DFT results

Measurements on Ni (Fm-3m) find a mean surface energy of 1.9 J/m². We ran EAM (force field) on the (001) face of nickel in Fm-3m (12.1 Å film) and found that its E_surf is 1.57 J/m^2.

When the (11-20) face of GaAl2P2As in P3m1 (7.9 Å film) is calculated with DFT-r2SCAN, the conduction band minimum below the vacuum level is 4.17 eV.

We ran DFT-PBEsol on PtTiSi2 in Pmn21 (remark: doubtful: it includes the strain energy of another functional's geometry) and found that its formation energy is -0.64 eV/atom.

When the (010) face of InScYN3 in Imm2 (4.7 Å film) is calculated with DFT-PBE, the ionization potential (IP) is 3.84 eV.

When the (11-20) face of HgBaO2 in R-3m (4.2 Å film) is calculated with PBEsol+D3(BJ), the E_surf is 0.64 J/m^2.

When the (100) face of Sn2Ag2Sr in I4/mmm (6.9 Å film) is calculated with vdW-DF2, the work function φ is 3.76 eV.

We ran SevenNet-l3i5 (machine-learned potential) on W substituting for Zr in Zr4Co7Si6 in Im-3m (1 in 8) and found that its ΔE_sub is 1.93 eV.

When the (001) surface of PtSn4 in Ccce (9.8 Å film) is calculated with DFT-PBE, the avg. NN distance rNN is 2.725 Å, the slab thickness between the outermost nuclei is 8.809 Å and the shortest interatomic contact is 2.684 Å.

We ran DFT (LDA) on the (110) face of MnIr in P4/mmm (3.7 Å film) and found that its E_surf is 3.67 J/m^2.

We ran SevenNet-0 (machine-learned potential) on AlGe2TaO8 in I-4m2 and found that its volume is 10.8 Å³/atom.

When the (10-10) surface of Ti2NbCN2 in P-3m1 (7.9 Å film) is calculated with optB88-vdW, the DOS near EF (about ±0.2 eV) is 0.400 states/eV per atom.

Experimentally, Bi2Te3 (R-3m) has an electron affinity of 5.2 eV. We ran DFT-r2SCAN on a 2D slab of bismuth(III) telluride in R-3m (3 layers) and found that its conduction band minimum below the vacuum level is 4.36 eV.

We ran DFT-r2SCAN on a 2D slab of hexagonal molybdenum ditelluride (2 layers) (remark: doubtful) and found that its mh* (harmonic average over directions) is 0.632 m_0.

When Na incorporated on the Li sublattice (NaLi) in lithium fluoride in Fm-3m (1 in 16) is calculated with DFT-PBEsol, the cell parameter a is 4.052 Å, the average distance from the impurity site to the 6 nearest atoms is 2.140 Å and the relative change in volume per atom is 3.779 %.

We ran DFT-PBEsol on Sb incorporated on the Mg sublattice (SbMg) (site 1 of 2) in ZnHgMg2O4 in Pmmm (under +1% of biaxial strain in the (100) plane, 25% Sb) and found that its DOS near EF (about ±0.4 eV) is 0.097 states/eV per atom.

We ran MACE-MPA-0 (machine-learned potential) on the (11-20) surface of LiInS2 in R3m (3.8 Å film) and found that its E_surf is 0.18 J/m^2.

When InAlI6O18 in P3 is calculated with PBEsol+D3(BJ), the calculated electronic band gap is 3.24 eV.

Experiment gives SnSe (alpha phase monolayer, staggered black-phosphorus type, Pnma) a band gap of 2.12 eV (monolayer, film, 4.2 K, scanning tunneling spectroscopy). We ran HSE06@PBE on a 2D slab of orthorhombic tin monoselenide in Pnma (3 layers) and found that its calculated electronic band gap is 1.17 eV.

We ran DFT-r2SCAN on Co substituting for Pd in PtPdSi2 in Pmn21 (25% Co) and found that its cell parameter a is 3.527 Å, its length of lattice vector b is 5.510 Å, its lattice constant c is 5.976 Å, its average distance from the impurity site to the 10 nearest atoms is 2.580 Å and its relative change in volume per atom is -2.893 %.

When K4I2BrCl in I4/mmm is calculated with DFT-PBEsol, the density is 3.257 g/cm^3, the avg. NN distance rNN is 3.517 Å, the cell parameter a is 8.104 Å, the lattice constant c is 8.161 Å, the mean Br–neighbor distance (8 nearest neighbors) is 3.517 Å and the mean I–neighbor distance (8 nearest neighbors) is 3.517 Å.

When Pb0.5Sr0.5TiO3 (alloy) is measured, the optical gap is 3.55 eV (film). When Nb incorporated on the Ti sublattice (NbTi) in Ti2PbSrO6 in Pmm2 (1 in 8) is calculated with BLYP, the calculated width of the largest electronic gap close to EF is 2.241 eV and the calculated energy gap between occupied and unoccupied states is 0.000 eV.

When the (001) face of tungsten digermanide in I4/mmm (4.1 Å film) is calculated with revPBE, the DOS near EF (about ±0.2 eV) is 1.218 states/eV per atom.

When N incorporated on the O sublattice (NO) (site 2 of 6) in NbTaO5 in P2/m (1 in 20) is calculated with DFT-PBEsol, the ΔE_sub is 4.92 eV.

When the (10-10) face of 2H-silicon (10.0 Å film, hydrogen-capped) is calculated with DFT (LDA), the conduction band minimum below the vacuum level is 3.72 eV.

When L10 PdPt in P4/mmm (under -0.5% of biaxial strain in the (001) plane) is calculated with DFT-PBEsol (remark: doubtful), the DOS near EF (about ±0.4 eV) is 1.499 states/eV per atom.

When WSiC2 in P63mc is calculated with SevenNet-l3i5 (machine-learned potential), the elastic stiffness coefficient c44 is 51.92 GPa, the Poisson's ratio νH in the Hill approximation is 0.370, the longitudinal wave velocity of the polycrystalline aggregate is 6.854 km s⁻¹, the transverse wave speed cT in a polycrystalline solid is 3.116 km s⁻¹ and the elastic Debye temperature θD is 464.0 K.

When the (100) face of lanthanum copper oxysulfide in P4/nmm (7.9 Å film) is calculated with DFT-PBEsol, the E_surf is 0.83 J/m^2.

When the (11-20) face of AlInPSb in R3m (6.5 Å film) is calculated with PW91 (remark: doubtful: it includes the strain energy of another functional's geometry), the E_surf is 0.61 J/m^2.

In experiments on Au (Fm-3m), the mean surface energy is 1.41 J/m² (at melting point, in vacuum, zero creep). We ran r²SCAN+D3(BJ) on the (111) face of fcc gold (7.1 Å film) (remark: doubtful: it includes the strain energy of another functional's geometry) and found that its E_surf is 1.20 J/m^2.

In the lab, Rb2SnI6 (Fm-3m) shows a volume of 43.36 Å³/atom (diffraction). When rubidium hexaiodostannate in Fm-3m is calculated with DFT-PBE, the volume is 46.5 Å³/atom.

When Zn17La2 in R-3m is calculated with DFT-PBEsol, the DOS near EF (about ±0.4 eV) is 0.271 states/eV per atom.

Measurements on SnO2 (P42/mnm) find an electron affinity of 4.8 eV. When the (0001) face of stannic oxide in P3121 (6.3 Å film) is calculated with HSE06@PBE, the conduction band minimum below the vacuum level is 6.17 eV.